formula; space group; system; method; remark; calculated bandgap [eV]; measured
Ba₂CuN₂; I4/mmm; -; rev-vdW-DF2; -; 0.0; -
BaMgSe₂; R3m; -; DFT (LDA); -; 1.8; -
Ti₃ReNi₂; P4/mmm; -; r2SCAN+rVV10; -; 0.0; -
TaP; I41md; -; HISS; -; 0.0; band gap = 0 eV (metallic, no gap)
Al₃GaN₂P₂; Cmm2; -; HISS; doubtful; 0.6; -
In2OTe2; I41md; -; HISS; -; 1.5; -
RbYRuH6; F-43m; -; DFT (LDA); -; 2.0; -
paraelectric BaAl₂O₄; -; shear strain of +3.6% between the [11̄00] and [0001] directions; DFT-HSE06; -; 5.7; BaAl2O4 (P63): optical gap = 6.5 eV (roughly, at 10 K, by ultraviolet excitation spectroscopy, on a powder)